Benchmark for Bi4FeS7 (C2/m)

Volume: calculated: r²SCAN 24.48 Å³/atom | experiment: 24.51 Å³/atom (293 K, diffraction)